Within PBEsol, Ga2Al3 (Immm, #71) is found to have an a-axis length of 2.891 angstrom, a unit-cell parameter b of 4.116 angstrom, a unit cell dimension c of 13.95 angstrom, a density of 4.409 g/cm³ and a ⟨dNN⟩ of 2.778 angstrom.
Ga5AlSb6 (Cm, #8) was studied in PBEsol, where its a-axis length equals 14.36 angstrom, its unit-cell parameter b equals 4.333 angstrom, its unit cell dimension c equals 12.23 angstrom, its density equals 5.336 g/cm³, its ⟨dNN⟩ equals 2.648 angstrom and its cell angle beta (conventional cell) equals 115.2 deg.
Within PBEsol, a two-dimensional crystal of MoReS4 is found to have an a-axis length of 3.081 angstrom, a unit-cell parameter b of 5.457 angstrom, a ⟨dNN⟩ of 2.378 angstrom and a thickness between the outermost atoms of 3.293 angstrom.
AlB3N2P2 (R3m, #160) was studied in PBEsol, where its a-axis length equals 3.044 angstrom, its unit cell dimension c equals 29.73 angstrom, its density equals 3.120 g/cm³, its ⟨dNN⟩ equals 1.794 angstrom, its shortest Al–X distance (X in the first shell) equals 1.865 angstrom and its distance from Al to its farthest first-shell neighbor equals 1.904 angstrom.
Within rev-vdW-DF2, WCrSe4 (P-6m2, #187) is found to have an a-axis length of 3.254 angstrom, a unit cell dimension c of 12.91 angstrom, a density of 7.736 g/cm³, a ⟨dNN⟩ of 2.489 angstrom, a shortest Cr–X distance (X in the first shell) of 2.439 angstrom and a distance from Cr to its farthest first-shell neighbor of 2.439 angstrom.
fcc nickel was studied in PBE, where its a-axis length equals 3.518 angstrom, its density equals 8.957 g/cm³ and its ⟨dNN⟩ equals 2.487 angstrom. In experiments on it, a = 3.52 Å (fcc, 298 K) and the density is 8.9 g/cm³ (fcc, 298 K).
Within PBE, wurtzite indium(III) arsenide (uniaxial [1-100] strain of +2%) is found to have an a-axis length of 4.426 angstrom, a unit cell dimension c of 7.152 angstrom, a density of 5.266 g/cm³, a ⟨dNN⟩ of 2.684 angstrom, a shortest As–X distance (X in the first shell) of 2.684 angstrom and a distance from As to its farthest first-shell neighbor of 2.699 angstrom. Measurements on unstrained InAs (cubic -43m, F-43m) find a density of 5672 kg/m³. Measurements on unstrained InAs (wurtzite, P63mc) find a = 4.274 Å.
Within PBE, InGaO3 (R-3) (-1.5% uniaxial strain along [11-20]) is found to have an a-axis length of 5.313 angstrom, a unit cell dimension c of 14.36 angstrom, a density of 6.674 g/cm³, a ⟨dNN⟩ of 2.004 angstrom, a shortest In–X distance (X in the first shell) of 2.124 angstrom and a distance from In to its farthest first-shell neighbor of 2.322 angstrom.
Within r2SCAN, ZrTi4Nb3N8 (R3m, #160) (at 20 gigapascals) is found to have an a-axis length of 3.002 angstrom, a unit cell dimension c of 59.51 angstrom, a density of 7.223 g/cm³, a ⟨dNN⟩ of 2.107 angstrom, a shortest Nb–X distance (X in the first shell) of 2.161 angstrom and a distance from Nb to its farthest first-shell neighbor of 2.176 angstrom.
Within PBE+U, perovskite thulium cobaltite is found to have an a-axis length of 5.452 angstrom, a unit-cell parameter b of 7.339 angstrom and a unit cell dimension c of 5.099 angstrom. When it is measured, a = 5.413, b = 7.328, c = 5.105 Å (diffraction, on the paper's own axes).
Within PBE, K4Co8Sn (C2/m, #12) is found to have an a-axis length of 19.50 angstrom, a unit-cell parameter b of 5.830 angstrom, a unit cell dimension c of 10.07 angstrom and a cell angle beta (conventional cell) of 101.1 deg.
Li5Fe2Mn5O12 (C2) was studied in PBE+U, where its a-axis length equals 5.298 angstrom, its unit-cell parameter b equals 8.892 angstrom, its unit cell dimension c equals 9.980 angstrom and its cell angle beta (conventional cell) equals 98.30 deg.
Fe2CoNi (P2/m, #10) (-0.8% biaxial strain parallel to (100)) was studied in PBE, where its a-axis length equals 2.462 angstrom, its unit-cell parameter b equals 3.953 angstrom, its unit cell dimension c equals 4.704 angstrom, its density equals 8.439 g/cm³, its ⟨dNN⟩ equals 2.423 angstrom and its shortest Co–X distance (X in the first shell) equals 2.415 angstrom.
CuIn3 (C2/m, #12) was studied in PBEsol, where its a-axis length equals 5.818 angstrom, its unit-cell parameter b equals 3.392 angstrom, its unit cell dimension c equals 8.856 angstrom, its density equals 7.944 g/cm³, its ⟨dNN⟩ equals 2.793 angstrom and its cell angle beta (conventional cell) equals 102.6 deg.
Zn3SSe2 (Cmc21, #36) (-1.5% biaxial strain parallel to (100)) was studied in r2SCAN, where its a-axis length equals 11.96 angstrom, its unit-cell parameter b equals 6.710 angstrom, its unit cell dimension c equals 6.358 angstrom, its density equals 5.028 g/cm³, its ⟨dNN⟩ equals 2.360 angstrom and its shortest S–X distance (X in the first shell) equals 2.320 angstrom.
Within r2SCAN, AuTlSe2 (I-4m2, #119) (+1% biaxial strain parallel to (001)) is found to have an a-axis length of 3.814 angstrom, a unit cell dimension c of 14.32 angstrom, a density of 8.913 g/cm³, a ⟨dNN⟩ of 2.719 angstrom, a shortest Se–X distance (X in the first shell) of 2.519 angstrom and a distance from Se to its farthest first-shell neighbor of 2.519 angstrom.
InGa3AlP5 (R3m) (+1.5% biaxial strain in the (0001) plane) was studied in r2SCAN, where its a-axis length equals 3.978 angstrom, its unit cell dimension c equals 47.86 angstrom, its density equals 3.842 g/cm³, its ⟨dNN⟩ equals 2.382 angstrom, its shortest P–X distance (X in the first shell) equals 2.355 angstrom and its distance from P to its farthest first-shell neighbor equals 2.550 angstrom.
Sn4Si4C5Ge3 (P3m1, #156) was studied in rev-vdW-DF2, where its a-axis length equals 3.447 angstrom, its unit cell dimension c equals 26.91 angstrom, its density equals 5.189 g/cm³, its ⟨dNN⟩ equals 2.104 angstrom, its shortest Ge–X distance (X in the first shell) equals 2.279 angstrom and its distance from Ge to its farthest first-shell neighbor equals 2.743 angstrom.
Within PBEsol, TaMoC2 (P4/mmm, #123) is found to have an a-axis length of 3.105 angstrom, a unit cell dimension c of 4.391 angstrom, a density of 11.80 g/cm³ and a ⟨dNN⟩ of 2.195 angstrom.
Within PBEsol, Al3GaSb4 (P-43m, #215) is found to have an a-axis length of 6.149 angstrom, a density of 4.555 g/cm³, a ⟨dNN⟩ of 2.659 angstrom, a shortest Ga–X distance (X in the first shell) of 2.655 angstrom and a distance from Ga to its farthest first-shell neighbor of 2.655 angstrom.
Within PBE, cubic palladium diselenide is found to have an a-axis length of 6.268 angstrom, a density of 7.131 g/cm³ and a ⟨dNN⟩ of 2.501 angstrom. Experimentally, PdSe2 (distorted pyrite-type orthorhombic, Pbca) has a density of 6.77 g/cm³.
K2PdC2 (P-3m1, #164) (uniaxial [0001] strain of +2.4%) was studied in PBE, where its a-axis length equals 5.141 angstrom, its unit cell dimension c equals 5.412 angstrom, its density equals 2.797 g/cm³, its ⟨dNN⟩ equals 2.133 angstrom, its shortest C–X distance (X in the first shell) equals 1.279 angstrom and its distance from C to its farthest first-shell neighbor equals 1.279 angstrom. In experiments on unstrained K2PdC2 (P-3m1), a = 5.109 Å (295 K, synchrotron powder diffraction).
Within r2SCAN, KCu2TaSe4 (Ama2) (-2% biaxial strain in the (010) plane) is found to have an a-axis length of 7.592 angstrom, a unit-cell parameter b of 19.44 angstrom, a unit cell dimension c of 5.564 angstrom, a density of 5.363 g/cm³, a ⟨dNN⟩ of 2.548 angstrom and a shortest K–X distance (X in the first shell) of 3.452 angstrom. In experiments on KCu2TaSe4 (Ama2), a = 7.662, b = 18.829, c = 5.66 Å (diffraction, on the paper's own axes).
Within r2SCAN, SbAsTa2O8 (P1, #1) is found to have an a-axis length of 5.194 angstrom, a unit-cell parameter b of 5.544 angstrom, a unit cell dimension c of 5.629 angstrom, a density of 7.142 g/cm³, a ⟨dNN⟩ of 1.897 angstrom and a shortest O–X distance (X in the first shell) of 1.813 angstrom.
Within PBE+D3(BJ), InB5N4P2 (Amm2, #38) (at 4.5 gigapascals) is found to have an a-axis length of 6.018 angstrom, a unit-cell parameter b of 2.818 angstrom, a unit cell dimension c of 15.50 angstrom, a density of 3.624 g/cm³, a ⟨dNN⟩ of 1.577 angstrom and a mean distance between the indium site and the 3 closest atoms of 2.037 angstrom.
copper peroxide (CuO2) (Cmcm, #63) (at 20 gigapascals) was studied in rev-vdW-DF2 (remark: doubtful), where its a-axis length equals 2.857 angstrom, its unit cell dimension c equals 3.854 angstrom and its ⟨dNN⟩ equals 1.906 angstrom.
WMo2ReSe8 (P-6m2, #187) (+2% biaxial strain parallel to (0001)) was studied in PBE+D3(BJ), where its a-axis length equals 3.333 angstrom, its unit cell dimension c equals 25.09 angstrom, its density equals 8.211 g/cm³, its ⟨dNN⟩ equals 2.535 angstrom, its shortest W–X distance (X in the first shell) equals 2.545 angstrom and its distance from W to its farthest first-shell neighbor equals 2.545 angstrom.
Within PBE+U, Ag2MnV3O8 (P31c, #159) is found to have an a-axis length of 6.020 angstrom and a unit cell dimension c of 11.76 angstrom.
Within PBE, MoWN2 (P-3m1, #164) (uniaxial [0001] strain of -1.2%) is found to have an a-axis length of 2.869 angstrom, a unit cell dimension c of 5.677 angstrom, a density of 12.63 g/cm³, a ⟨dNN⟩ of 2.178 angstrom, a shortest W–X distance (X in the first shell) of 2.176 angstrom and a distance from W to its farthest first-shell neighbor of 2.176 angstrom.
Ru3Rh (R-3m) was studied in PBE, where its a-axis length equals 2.696 angstrom, its unit cell dimension c equals 26.44 angstrom, its density equals 12.15 g/cm³ and its ⟨dNN⟩ equals 2.680 angstrom.
Within PBEsol, Ga3Al3N5P (Cm, #8) is found to have an a-axis length of 12.13 angstrom, a unit-cell parameter b of 3.255 angstrom, a unit cell dimension c of 7.721 angstrom, a density of 4.416 g/cm³, a ⟨dNN⟩ of 1.944 angstrom and a cell angle beta (conventional cell) of 105.3 deg.
HfWN2 (P-6) (-1.5% biaxial strain in the (0001) plane) was studied in PBE, where its a-axis length equals 5.175 angstrom, its unit cell dimension c equals 5.901 angstrom, its density equals 14.21 g/cm³, its ⟨dNN⟩ equals 2.084 angstrom, its shortest N–X distance (X in the first shell) equals 1.998 angstrom and its distance from N to its farthest first-shell neighbor equals 2.209 angstrom.